Computed values

## ordered Ga0.5Al0.5N (P-4m2), oxygen incorporated on the nitrogen sublattice (O_{N}) (next to 4 Al), 12.5% O
PBEsol results
lattice constant a: 3.153 Å
lattice constant c: 8.888 Å
mean distance from the doped site to its 4 nearest neighbours: 1.955 Å
change in volume per atom: 1.154 %

## β-silicon nitride, gallium incorporated on the silicon sublattice (Ga_{Si}), 1 in 12
PBEsol results
lattice constant a: 7.681 Å
lattice constant c: 2.930 Å
mean distance from the doped site to its 4 nearest neighbours: 1.871 Å
change in volume per atom: 2.192 %

## C15 Ni2Y
PBE results
lattice constant a: 7.188 Å
experimental value: a = 7.181 Å (diffraction)

## InAlAsBi (Cm)
PBE results
lattice constant a: 7.736 Å
lattice constant b: 4.466 Å
lattice constant c: 7.700 Å
density: 5.640 g/cm³
mean distance to the nearest neighbour: 2.607 Å
mean distance from As to its 4 nearest neighbours: 2.659 Å